Q: What does DFT-r2SCAN give for Ag3SO4 in P-3m1?
A: The magnetic moment is 0.00 Bohr magnetons per atom.

Task: estimate the DFT-r2SCAN result for Sc3Ru4Sn in P4/mmm.
Answer: mean atomic volume 16.3 Å³ per atom

Q: What does DFT-r2SCAN give for the (101) surface of Fe7Ni8Ga in I4/mmm?
A: The surface energy σ is 2.34 J/m^2.

Q: What does r2SCAN+rVV10 give for NaBaP in P-62m?
A: The formation enthalpy is -0.99 eV/atom.

Task: estimate the revTPSS result for Mo4Al3Ge5 in P1.
Answer: mean atomic volume 14.8 Å³ per atom

Q: What does DFT-r2SCAN give for the (010) surface of CsVN2 in Immm?
A: The surface energy σ is 0.23 J/m^2.

Q: What does r2SCAN+rVV10 give for BiTeI in R-3m?
A: The incompressibility is 20 GPa.
When BiTeI (P3m1) is measured, the bulk modulus is 20.5 GPa (third-order Birch-Murnaghan fit).

Task: estimate the DFT-r2SCAN result for a (0001) slab of AgPd2Al5O10H2 in R-3m.
Answer: surface energy σ 2.22 J/m^2

Task: estimate the r2SCAN+rVV10 result for KGeSb in R-3m.
Answer: mean atomic volume 31.5 Å³ per atom

Task: estimate the r2SCAN+rVV10 result for Li15Mg9Pd11AgSn12 in P3m1.
Answer: resistivity–MFP product 13.7 10⁻¹⁶ Ω m², resistivity–mean free path product along the most favorable axis 13.0 10⁻¹⁶ Ω m², ρλ along the worst axis 15.4 10⁻¹⁶ Ω m² and charge-current spin polarization Pj (majority spin positive) 0.00 %

Task: estimate the r2SCAN+rVV10 result for CrSiS3 in R-3.
Answer: mean atomic volume 18.9 Å³ per atom

Task: estimate the r2SCAN+U result for Li11NiV3O10F5 in C2 (remark: the magnetic order is undecided).
Answer: maximum on-site magnetic moment 1.65 μB, saturation magnetic polarisation Js 0.05 T and min(E_non-FM) − EFM -16 meV per magnetic atom